Simulation summary

When the wurtzite GaP (112̄0) surface [P6₃mc] (7.7 Å film) is calculated with PBEsol, the E_vac − E_CBM is 3.88 eV. In experiments on GaP (F-43m), the electron affinity is 3.61 eV.
When Ta₂Ru [P4/mmm] is calculated with BEEF-vdW, the V/N is 16.8 A^3/atom.
When the LuSn₂ (0 0 1) surface [Cmcm] (10.6 Å film) is calculated with HSE06, the calculated band gap is 0.00 eV.
When a neutral Zr vacancy in ZrPd5Ga [P4/mmm] (28-atom cell, from the pure elements) is calculated with PET-MAD-S 1.6 (machine-learned potential), the defect formation energy is 4.13 eV.
We ran TM on Mg₄Pt₂Ag [R3̄m] and found that its electronic DOS in a window of about ±0.4 eV centered on the Fermi energy is 0.347 states/eV per atom.
When the ScNbO₄ (0 1 0) surface [C2/c] (10.5 Å film) is calculated with GAM (remark: doubtful: it includes the strain energy of another functional's geometry), the E_surf is 0.64 J m-2.
We ran N12-SX on ordered GeS₀.₅Se₁.₅ [Cm] and found that its calculated maximum bandgap in the neighbourhood of the Fermi energy is 2.165 eV and its calculated energy gap between occupied and unoccupied states is 2.165 eV.
When C substituting for S in CdI2-type SiS2 [P-3m1] (1 in 48) is calculated with HSE06+D3(BJ), the substitution energy is 4.83 eV.
When the MgNi₂Ga (1 1 0) surface [P4/mmm] (8.3 Å film) is calculated with r²SCAN+rVV10, the E_surf is 1.44 J m-2.
We ran LDA on a Hg-for-Sc substitution (site 2 of 4) in Sr3Sc4O9 [R3, rhombohedral] (1 in 8) and found that its calculated maximum bandgap in the neighbourhood of the Fermi energy is 2.676 eV and its calculated energy gap between occupied and unoccupied states is 0.000 eV.
We ran PBEsol on Pd_Pt (site 2 of 2) in PtSi₃As₂ [P1] (1 in 6) and found that its substitution energy is 0.76 eV.
When a (010)-oriented slab of YPd₆Zn₅ (about 12 Å thick ({110} on the underlying tetragonal axes)) is calculated with MS1, the electronic DOS in a window of about ±0.2 eV centered on the Fermi energy is 0.391 states/eV per atom.
We ran PBEsol on Cu substituting for Zn (site 1 of 4) in ZrTi3Zn8 [P3m1] (1 in 24) and found that its electronic DOS in a window of about ±0.4 eV centered on the Fermi energy is 0.717 states/eV per atom, its near-EF spin polarization is -9.80 %, its total spin magnetic moment of the cell is 13.87 Bohr magnetons and its maximum local spin moment is 1.131 Bohr magnetons.
We ran r2SCAN on Hf_Au (next to 10 Au and 2 Sn) in ζ′-Au₅Sn (1 in 20) (remark: doubtful) and found that its substitution energy is -1.27 eV.
We ran r2SCAN on the Ga₂BP₃ (0 1 0) surface [Cm] (5.4 Å film) (remark: doubtful) and found that its vacuum work function is 5.72 eV.
When the GdAlO₃ perovskite (1 0 0) surface [Pnma] (10.6 Å film) is calculated with SevenNet-l3i5 (machine-learned potential), the E_surf is 1.33 J m-2.
When the Ag₄SnSb (1 1 0) surface [P4/mmm] (7.8 Å film) is calculated with r²SCAN+D3(BJ), the vacuum work function is 4.47 eV.
We ran r2SCAN on Zr₂TiSi₂ [P4/mbm] and found that its crystallographic density Dx is 5.378 g/cm³, its average nearest-neighbor distance is 2.598 Å, its lattice constant a is 6.866 Å, its c-axis lattice parameter is 3.752 Å, its average bond length from Ti to its 4 closest atoms is 2.712 Å and its average bond length from Zr to its 4 closest atoms is 2.754 Å.
When the InCrO₂ (112̄0) surface [R3̄m] (4.5 Å film) is calculated with PBEsol, the electronic DOS in a window of about ±0.2 eV centered on the Fermi energy is 0.578 states/eV per atom, the near-EF spin polarization is 63.36 % and the maximum local spin moment is 2.313 Bohr magnetons.
When ordered Zn₀.₂₅Cd₀.₇₅SiAs₂ [C2] is calculated with HSE06, the crystallographic density Dx is 4.950 g/cm³, the average nearest-neighbor distance is 2.418 Å, the lattice constant a is 8.256 Å, the length of lattice vector b is 10.96 Å, the c-axis lattice parameter is 8.259 Å and the conventional-cell β is 90.02 degrees.
We ran PBEsol on KZrTe₂ [R3m] and found that its enthalpy of formation is -0.98 eV/atom.
We ran r2SCAN on MoIr4Rh2Ga [P4/mmm] and found that its crystallographic density Dx is 16.73 g/cm³, its average nearest-neighbor distance is 2.700 Å, its lattice constant a is 5.440 Å, its c-axis lattice parameter is 3.824 Å, its average bond length from Rh to its 12 closest atoms is 2.715 Å and its average bond length from Ir to its 12 closest atoms is 2.715 Å.
We ran r2SCAN on tetragonal perovskite SrRuO₃ [I4/mcm] and found that its electronic DOS in a window of about ±0.4 eV centered on the Fermi energy is 0.283 states/eV per atom, its near-EF spin polarization is -78.19 % and its maximum local spin moment is 1.249 Bohr magnetons. In the lab, SrRuO3 (Pnma) shows an ordered moment of 1.4 μB (for Ru, at a low temperature, by neutron diffraction, on a powder).
We ran HSE06 on Sc10Ga3As3 [P-62m] and found that its enthalpy of formation is -0.97 eV/atom.
We ran HSE06+D3(BJ) on NbW₂MoS₈ [Pm] and found that its calculated band gap is 0.00 eV.
We ran HSE06 on a (0001) film of Rh (about 13 Å thick, with Ni for the outermost Rh) and found that its magnetic moment is 1.18 Bohr magnetons per atom.
When Hf3Mn2Pd [P4/mmm] is calculated with PBEsol, the enthalpy of formation is -0.37 eV/atom.
We ran HISS on the SrAgP (112̄0) surface [P6₃/mmc] (6.5 Å film) and found that its E_vac − E_CBM is 3.53 eV.
We ran PBEsol on the Cs₂SnZn₂Te₄ (0 1 0) surface [C2/m] (4.5 Å film) and found that its E_vac − E_CBM is 2.84 eV.
We ran r²SCAN+SOC on I_Se (site 1 of 2) in TaSe₂ [Cm] (1 in 24) (remark: doubtful: it includes the strain energy of another functional's geometry) and found that its substitution energy is 0.16 eV.
We ran SevenNet-0 (machine-learned potential) on neutral V_S (site 2 of 3) in ordered Cd₀.₅Hg₀.₅S₀.₅Te₀.₅ [P3m1] (36-atom cell, from the pure elements) and found that its defect formation energy is 1.34 eV.
We ran MACE-MPA-0 (machine-learned potential) on the Cd₂HgO₃ (112̄0) surface [R3̄m] (3.4 Å film) and found that its E_surf is 0.40 J m-2.